Calculated properties

Cs3KS2 (P-4m2) by HSE06 -> calculated widest gap near the Fermi level 2.798 eV, calculated gap between filled and empty levels 2.798 eV
ordered GaTe₀.₁₂₅Se₀.₈₇₅ (P1), Se-site P (site 3 of 7), 1/14 substitution by HISS -> calculated widest gap near the Fermi level 1.365 eV, calculated gap between filled and empty levels 0.000 eV
BiGaO₂S (P4mm), S-site Te, 1/6 substitution by HSE06 -> calculated widest gap near the Fermi level 1.980 eV, calculated gap between filled and empty levels 1.980 eV
Bi2Sb4Se4Te5 (P1) by HSE06+D3(BJ) -> calculated widest gap near the Fermi level 0.230 eV, calculated gap between filled and empty levels 0.230 eV
Sc₂MnS₄ (I4₁/amd), Sc-site Y, 1/8 substitution by N12-SX (remark: not the ground state) -> calculated widest gap near the Fermi level 1.603 eV, calculated gap between filled and empty levels 1.603 eV, net spin moment of the cell 20 μB, largest spin moment on one atom 4.282 μB
TeO3 (P6322) by DD-RSH-CAM -> calculated widest gap near the Fermi level 2.964 eV, calculated gap between filled and empty levels 2.964 eV; vs experimental value: TeO3 (VF3-type rhombohedral (phase I, beta-TeO3), R-3c): band gap = 3.25 eV (powder)
RbLi₂InCl₆ (R3̄) by r²SCAN+D3(BJ)-ATM -> calculated widest gap near the Fermi level 4.667 eV, calculated gap between filled and empty levels 4.667 eV
Ca₂CrTaO₆ (C2/m) by N12 (remark: not the ground state) -> calculated widest gap near the Fermi level 1.106 eV, calculated gap between filled and empty levels 1.106 eV